Task: estimate the DFT-PBEsol result for sodium diselenide (NaSe) [C2/m].
Answer: V/N 24.2 Å3/atom

Task: estimate the DFT-HSE06 result for Ti2SiGe [P2/m].
Answer: V/N 15.2 Å3/atom

Q: What does PET-OMat-S+D3(BJ) (machine-learned potential) give for RbLiS [P-6m2]?
A: The V/N is 24.1 Å3/atom.
In experiments on RbLiS (P4/nmm), the volume is 23.67 Å³/atom (diffraction).

Task: estimate the DFT-r2SCAN result for Hf3SrBaS8 [Cm].
Answer: V/N 26.5 Å3/atom

Q: What does DFT (LDA) give for Zr3SSe5 [P3m1]?
A: The V/N is 23.2 Å3/atom.

Task: estimate the DFT-r2SCAN result for ZrMg2S3O [Cm].
Answer: V/N 21.3 Å3/atom

Q: What does DFT-HSE06 give for Ir2Nb2La [Fmmm]?
A: The V/N is 21.0 Å3/atom.

Task: estimate the HSE12s result for AlAu2BaGe [F222].
Answer: V/N 23.2 Å3/atom

Task: estimate the DFT-PBEsol result for Ga4NP2As [I-42m].
Answer: V/N 18.0 Å3/atom

Task: estimate the r2SCAN+D3(BJ) result for zinc iodide (ZnI2) [P-3m1].
Answer: V/N 32.0 Å3/atom

Task: estimate the r2SCAN+SOC result for Hf10ZnCd [I4/mmm].
Answer: V/N 21.5 Å3/atom

Q: What does MS-PBEl give for Si5C3 [I-42m]?
A: The V/N is 12.6 Å3/atom.

Q: What does DFT-HSE06 give for In3AsS2 [Immm]?
A: The V/N is 22.5 Å3/atom.

Task: estimate the DFT-HSE06 result for C40 vanadium disilicide [P6222].
Answer: V/N 12.4 Å3/atom
Measurements on VSi2 (P6222) find a volume of 12.82 Å³/atom (diffraction).

Q: What does DFT-PBEsol give for InTlNa2F6 [R3]?
A: The V/N is 16.2 Å3/atom.

Q: What does r2SCAN+SOC give for ZrBaP2 [R-3m]?
A: The V/N is 25.0 Å3/atom.

Task: estimate the DFT-r2SCAN result for germania (GeO2) [C2/c].
Answer: V/N 13.1 Å3/atom
Experimentally, GeO2 (P42/mnm) has a volume of 9.21 Å³/atom (diffraction).

Q: What does DFT-HSE06 give for HgMg3Se2Te2 [R3m]?
A: The V/N is 30.4 Å3/atom.

Task: estimate the DFT-PBEsol result for GaGd3O [Pm-3m] (remark: not the ground state).
Answer: V/N 20.7 Å3/atom

Task: estimate the DFT-r2SCAN result for PdNiSi4 [P4/mmm].
Answer: V/N 14.5 Å3/atom

Task: estimate the DFT (LDA) result for CaBa3 [P-6m2].
Answer: V/N 48.7 Å3/atom

Q: What does DFT-HSE06 give for AlIrRuMg [F-43m]?
A: The V/N is 13.8 Å3/atom.

Q: What does PET-OMat-S+D3(BJ) (machine-learned potential) give for Sn2MgBeAs4 [I-4]?
A: The V/N is 24.5 Å3/atom.

Q: What does DFT-r2SCAN give for Zn2SeS [P-4m2] (3 + 3 superlattice)?
A: The V/N is 21.1 Å3/atom.